Simulation summary

Crystal, Symmetry, Method, Remark, Total magnetic moment per atom [μB per atom], measured
GdNi, #63, revPBE, in its own antiferromagnetic order, 0.00, "saturation moment per atom = 3.6 μB (orthorhombic CrB type, earlier magnetization measurement)"
Heusler Ni2TiIn, -, DFT-r2SCAN, -, 0.00, -
Mn3Sn, #194, vdW-DF3-opt2, in its own antiferromagnetic order, 0.00, -
L21 Cu2MnIn, -, BEEF-vdW, -, 0.97, saturation moment per atom = 1 μB
LaNi12B6, #36, BLYP, -, 0.00, -
A15 Ti3Ir, -, MS2, -, 0.06, -
Eu3S4, I-43d, revPBE+D3, -, 2.71, -
pyrochlore Yb2Ti2O7, -, r2SCAN0, -, 0.18, -
spinel FeCr2S4, #227, revPBE+D3, D3 may have made this false, 0.29, saturation moment per atom = 0.227 μB (spinel)
VAu2, Cmcm, optB88-vdW, in its own antiferromagnetic order, 0.00, -
MnNi, #123, r2SCAN0, -, 2.50, -
mullite-type Bi2Fe4O9, -, r2SCAN+D3, D3 may have made this false; in its own antiferromagnetic order, 0.00, -
CeSn3, #221, DFT-PBEsol, in its own antiferromagnetic order, 0.00, -
α-Cr, -, OFR2, in its own antiferromagnetic order, 0.00, -
brownmillerite Ca2Fe2O5, -, RPBE, in its own antiferromagnetic order, 0.00, -
epsilon-FeSi, -, PBE0, in its own antiferromagnetic order, 0.00, "FeSi (phase not stated): saturation moment per atom = 0.1 μB (5 K, disordered alloy, per Fe atom, magnetisation measurements)"
TbMnO3, Pnma, revPBE+D3, in its own antiferromagnetic order; 4f moments left out, 0.00, -
Ba2EuSbO6, Fm-3m, HSE06+D3, -, 0.60, -
spinel CdFe2O4, #227, B3LYP, in its own antiferromagnetic order, 0.00, -
Cr3B4, Immm, r2SCAN+D3, in its own antiferromagnetic order, 0.00, -
Ni31Si12, #150, MS2, -, 0.00, -
HfMo2, #227, DFT-PBE, -, 0.00, -
BaMn2As2, #139, B3LYP, in its own antiferromagnetic order, 0.00, -
Ni3S4, #227, PBE+U, -, 0.03, -